DFT results

Task: estimate the DFT-LDA result for ordered Sc₀.₅Al₀.₅N (space group P3m1).
Answer: cell volume per atom 11.9 Å³/atom

Q: What does GGA-PBE give for KScZr₂O₆ (space group P4/mmm)?
A: The cell volume per atom is 13.8 Å³/atom.

Q: What does GGA-PBE give for K₂NbSbO₆ (space group Fm-3m)?
A: The cell volume per atom is 13.0 Å³/atom.

Q: What does PET-OMAD-S (machine-learned potential) give for ordered Mg₀.₅Cd₀.₅In₂Te₄ (space group F-43m)?
A: The cell volume per atom is 32.5 Å³/atom.

Task: estimate the GFN1-xTB (tight binding) result for Ti₅C₂N₃ (space group I4/mmm) (-1% (110) biaxial strain).
Answer: cell volume per atom 9.3 Å³/atom

Q: What does PET-OMat-S (machine-learned potential) give for RhCo₂ (space group P-3m1)?
A: The cell volume per atom is 12.2 Å³/atom.

Q: What does GGA-PBEsol give for BaCaMn2Bi4 (space group P4mm) (+2% biaxial strain in the (100) plane) (remark: not the ground state)?
A: The cell volume per atom is 29.1 Å³/atom.

Task: estimate the DFT-LDA result for PbBi₂ZrO₆ (space group R3) (R3 ordering, 100% unlike pairs).
Answer: cell volume per atom 15.1 Å³/atom

Task: estimate the PET-OMat-S (machine-learned potential) result for TiMoCo (space group Ima2) (+1.2% (100) biaxial strain).
Answer: cell volume per atom 14.4 Å³/atom

Task: estimate the GFN1-xTB (tight binding) result for ordered W₀.₇₅Mo₀.₂₅S₁.₇₅Se₀.₂₅ (space group P3m1) (ε_[1-100] = -0.5%, uniaxial).
Answer: cell volume per atom 17.3 Å³/atom

Task: estimate the GGA-PBEsol result for Sb₃InO₄Te₂ (space group Amm2) (external pressure of 8 GPa).
Answer: cell volume per atom 16.5 Å³/atom

Experiment gives AgInSe2 (I-42d) a volume of 27.27 Å³/atom (diffraction).
Task: estimate the DFT-LDA result for chalcopyrite AgInSe₂.
Answer: cell volume per atom 26.7 Å³/atom